- Dy2CoPb4 [P4/nmm]: DFT-PBE enthalpy of formation 0.04 eV per atom
- Sr2PbTiO6 [P4/mmm]: AM05 bulk modulus 148 GPa
- Mg2PdZn [P4/mmm], ε_[110] = -2%, uniaxial: DFT-PBEsol V/N 16.2 A^3/atom
- ordered Ta0.25Nb0.75As0.5P0.5 [Pmm2], biaxially strained by -3.6% in the (001) plane: PET-MAD-S 1.6 (machine-learned potential) energy relative to the unstrained structure 44.38 meV per atom, mean biaxial stress (tension positive) -12.44 GPa
- TaSnS3Se [P3m1]: PBE+D3(BJ) enthalpy of formation -0.59 eV per atom
- KNaPb7 [P3m1]: DFT-PBEsol average DOS within approximately ±0.2 eV of the Fermi level 0.577 states/eV per atom
- W3TaS7Se [P3m1]: PBE+D3(BJ) density 7.970 g cm⁻³, average distance from each atom to its closest neighbor 2.433 angstrom, a-axis lattice constant 3.206 angstrom, cell length c 24.24 angstrom, mean distance between the tantalum site and the 6 closest atoms 2.447 angstrom
- PbZnGeSe4 [I-4]: DFT-r2SCAN conduction-band effective mass 0.65 m_0
- NiFe [R-3m], +1.5% biaxial strain in the (0001) plane, other dimensions held: DFT-r2SCAN computed bandgap 0.00 eV
- K2PdBr3Cl [Amm2]: DFT-PBEsol a-axis lattice constant 4.242 angstrom, lattice parameter b 10.01 angstrom, cell length c 10.49 angstrom, density 3.427 g cm⁻³, average distance from each atom to its closest neighbor 2.619 angstrom
- Cs2ZrPCl [P-6m2]: DFT-PBEsol V/N 38.9 A^3/atom
- MgTiNi [P6_222]: DFT-PBE a-axis lattice constant 5.126 angstrom, cell length c 12.60 angstrom
- Mg3CdZn2Se6 [P3m1], +3.38% [1-100]/[0001] shear strain: DFT-PBE (remark: without LO-TO splitting) highest-frequency Γ mode without LO–TO splitting 314 cm-1
- hcp Fe [P63/mmc]: DFT-PBEsol V/N 9.8 A^3/atom [measured: Fe (Im-3m): volume 11.64 Å³/atom (10 K, diffraction)]
- ordered Al0.25In0.5Ga0.25As [P-42m], ε_[001] = +1.6%, uniaxial: rSCAN directionally averaged hole effective mass (harmonic mean) 0.108 m_0
- Al3PN2 [Cmc2_1]: SCAN conduction-band effective mass 0.39 m_0